First-principles data

## InLuO₃(101̄0) (space group P6₃cm)
r2SCAN results
surface energy: 1.24 J/m²

## Sc₂YSbTe₃(001) (space group P2₁/m)
RPBE results
adsorption energy of H by RPBE: 0.88 eV
adsorption energy of OH by RPBE: -0.21 eV
adsorption energy of H less that of OH by RPBE: 1.09 eV

## Li3W2N5 (space group I41), (120) surface
r2SCAN results
surface energy: 1.23 J/m²

## CuC₃N₇H₄ (space group P1̄)
r2SCAN+rVV10 results
energy of formation: 0.24 eV per atom

## K₅GeAs₃ (space group Pnma)
r2SCAN results
bulk modulus: 18 GPa

## Zr₅C₃As₂(011̄2) (space group R3̄m)
PBEsol results
work function: 4.16 eV

## melilite-type strontium magnesium disilicate
r2SCAN results
volume: 13.8 Å³ per atom
measured: volume 13.81 Å³/atom (293 K, diffraction)

## Ti₂CN (space group R3̄m)
r2SCAN results
density: 5.16 g/cm³
energy above competing phases: 8 meV/atom
cohesive energy: 6.93 eV/atom
states at Fermi level: 0.33 per eV per atom

## FeAlTiO5 (space group Cmc21), (110) surface
r2SCAN+U results
remark: with the H2O split
adsorption energy of H2O on a metal or metalloid ion: -1.28 eV
adsorption energy of CO on a metal or metalloid ion less that of H2O: 0.77 eV

## Sr3Zr2O7 (space group Ccce)
r2SCAN+rVV10 results
elongation of the equilibrium shape: 1
flatness of the equilibrium shape: 1.191
share of the equilibrium shape on its main form of face: 39 %
mean surface energy of the equilibrium shape: 1.14 J/m²
formation energy of a 5 nm particle: -3.391 eV per atom
sphericity of the equilibrium shape: 0.88

## FeCo3 (space group Fm-3m)
r2SCAN results
shear modulus: 103 GPa
Young's modulus: 264 GPa

## InCd₂CuSe₄ (space group Cm)
HSE06 results
computed band gap: 0.70 eV
measured: InCd2CuSe4 (alloy, F-43m): band gap 1.05 eV

## WMgCaSrO₆ (space group Pc)
HSE06 results
computed band gap: 4.74 eV

## ZnRuO4 (space group P2/c)
r2SCAN results
density: 6.01 g/cm³
energy above competing phases: 45 meV/atom
cohesive energy: 4.31 eV/atom

## NaGdGeO4 (space group Pnma)
r2SCAN results
shear modulus: 44 GPa
Young's modulus: 113 GPa

## Zn2Sn2As3P (space group C2)
G0W0 from r2SCAN results
computed band gap by G0W0: 0.96 eV

## ReLa₁₆O₁₆Se₃S₈(111) (space group Cm)
r2SCAN results
remark: perhaps lowered by a distortion
surface energy: 0.72 J/m²

## Sn₂TiO₆ (space group P4₂/mnm)
r2SCAN results
elongation of the equilibrium shape: 1.4
flatness of the equilibrium shape: 1
share of the equilibrium shape on its main form of face: 48 %
mean surface energy of the equilibrium shape: 1.24 J/m²
formation energy of a 5 nm particle: -2.203 eV per atom
sphericity of the equilibrium shape: 0.90

## In₃BiS₂(110) (space group I4/mmm)
RPBE results
remark: relaxed again to a volume 9% larger than its try's
adsorption energy of CO by RPBE: -0.01 eV

## Zn₅Ni₆Y₃ (space group Immm), neutral nickel vacancy
r2SCAN results
change of the net moment by a vacancy: 0.00 μB

## HgAg₂GeSe₂S₂ (space group Pmn2₁)
HSE06 results
computed band gap: 1.04 eV

## Cd(C₅H₃O₂N₂)(N₃) (space group P2₁/c)
HSE06 results
computed least direct gap: 3.29 eV

## thallium tantalum selenide (space group I4̄3m)
r2SCAN results
density: 7.26 g/cm³
energy above competing phases: -61 meV/atom
cohesive energy: 3.75 eV/atom

## Ti₈BePb₇O₂₄ (space group Pm)
B3LYP results
volume: 14.4 Å³ per atom